Simulation summary

At the rigid-ion Morse (force field) level, BaSrTi2O6 (P4/mmm) (+2.4% biaxial strain in the (100) plane) shows an energy relative to the unstrained cell of 9.343 meV/atom and a mean in-plane stress, positive in tension of 4.839 GPa. In the lab, MgSiO3 (enstatite, Pbca) shows a band gap of 8.8 eV (300 K, normal-incidence specular reflectance). At the PBE+D3 level, MgSiO3 (Imm2) (input geometry with Cm symmetry) shows a calculated band gap of 4.24 eV. In the lab, MgZn3O4 (alloy, P63mc) shows a band gap of 3.83 eV (film, optical absorption). According to RPBE, MgZn3O4 (P3m1) has a calculated band gap of 1.47 eV. At the revTPSS level, Pt3PdGe2Si2 (Pm) shows a density of states within about 0.2 eV of the Fermi level of 0.263 states/eV per atom.